Computed values

A neutral Al-on-Sb antisite (next to 1 Al and 3 Ga) in Ga4Al3Sb7 [R3] (28-atom cell, from the pure elements) was studied in SevenNet-l3i5 (machine-learned potential), where its formation energy equals 0.9 eV.

Within PBEsol, the Au_{Sc} defect in Sc2C [P-3m1] (1 of 18 replaced) is found to have a density of states within about 0.4 eV of the Fermi energy of 0.740 states/eV per atom.

Within r2SCAN, Ti4HfGe3 [I4/mcm] is found to have a mass density of 7.341 g cm⁻³, an average nearest-neighbor distance of 2.627 Å, an a of 10.10 Å, a cell length c of 5.216 Å and a Hf–neighbour distance averaged over the 6 closest atoms of 2.685 Å.

Within HSE06, a (110) surface slab of TiIrO4 (~9 Å slab cut parallel to the {100} planes of the tetragonal parent structure) (remark: doubtful) is found to have a theoretical electronic band gap of 0.4 eV.

The (110) surface of Mg4In3Ga [P4/mmm] (9.1 Å film) was studied in r2SCAN, where its E_vac − E_F equals 4.0 eV.

the ordered InTe0.5S0.5 (110) surface [Pmn21] (film 15.6 angstroms in thickness) was studied in HSE06 (remark: doubtful), where its theoretical electronic band gap equals 1.3 eV.

Within BLYP, the (110) surface of La8PtAu2 [C2/m] (5.0 Å film) is found to have a density of states within about 0.2 eV of the Fermi energy of 1.412 states/eV per atom.

the Ti3IrCo2 (10-10) surface [P-3m1] (film 3.7 angstroms in thickness) was studied in PBEsol, where its surface formation energy equals 2.5 J m⁻².

Within r2SCAN, the Nb_{Fe}⁰ defect in NbFe2Pd [P4/mmm] (32-site supercell) is found to have an average displacement of first-nearest-neighbor atoms away from the defect site of 0.067 Å and a displacement d_max of the most displaced host atom of 0.105 Å.

the MgZn2O3 (10-10) surface [P-3m1] (film 7.8 angstroms in thickness) was studied in r2SCAN, where its electron affinity χ equals 4.9 eV.

The B_{Se} defect (site 2 of 2) in ordered ScSe0.75S0.25 [Cmmm] (1 of 12 replaced) was studied in r2SCAN, where its substitution energy equals 1.5 eV.

Within GAM, Ga5AlPAs5 [Cm] is found to have a theoretical largest spacing between adjacent energy levels near the Fermi level of 1.061 eV and a theoretical gap between the highest occupied and lowest unoccupied levels of 1.061 eV.

Within r2SCAN, a neutral Sc-on-Pd antisite in ScPdGa5 [P4/mmm] (28-atom cell) is found to have a density of states within about 0.4 eV of the Fermi energy of 0.347 states/eV per atom.

VRu2Zn [Immm] was studied in r²SCAN-L, where its density of states within about 0.4 eV of the Fermi energy equals 0.823 states/eV per atom.

Within PBEsol, TaMoFe4 [P-3m1] (remark: doubtful; without LO-TO splitting) is found to have a highest optical phonon frequency at Γ of 357 cm^-1.

An isolated sheet of GeS [P3m1] (3-layer) was studied in rVV10, where its average nearest-neighbor distance equals 2.442 Å, its geometric thickness (center to center of the outermost atoms) equals 10.39 Å and its mean spacing of neighbouring layers equals 4.518 Å.

The V_{Ag}⁰ defect (site 1 of 2) in Ag2In2GeSe6 [Cc] (44-atom supercell, referenced to the pure elements) was studied in PET-MAD-S 1.6 (machine-learned potential), where its formation energy equals 0.6 eV.

Within HISS, HfZr3Sb2P2 [Cm] is found to have a theoretical electronic band gap of 0.0 eV.

Co4PdPt4Ni4 [I4/m] was studied in PET-OMat-S (machine-learned potential), where its volume per atom equals 13 Å3/atom.

the RaCrS2 (001) surface [P4/nmm] (film 9.1 angstroms in thickness) was studied in HSE06 (remark: doubtful: it includes the strain energy of another functional's geometry), where its surface formation energy equals 0.3 J m⁻².

Within rVV10, Cl substituting for O (1-fold site) in SeO2 [P212121] (1 in 16) is found to have a total spin magnetic moment of the cell of 1 Bohr magnetons and a highest spin moment of any atom of 0.200 Bohr magnetons.

In the lab, undoped Pb0.8Sn0.2S (alloy, Pnma) shows a band gap of 1.22 eV (295 K, diffuse reflectance). P substituting for S (next to 5 Pb and 1 Sn) in Pb4SnS5 [C2/m] (1 in 15) was studied in HSE06, where its theoretical largest spacing between adjacent energy levels near the Fermi level equals 0.234 eV and its theoretical gap between the highest occupied and lowest unoccupied levels equals 0.000 eV.

Within r2SCAN, Cs2CdSnTe4 [I-42m] is found to have a theoretical electronic band gap of 1.3 eV.

the CaHSBr (11-20) surface [P63mc] (film 10.8 angstroms in thickness) was studied in PBEsol, where its surface formation energy equals 0.3 J m⁻².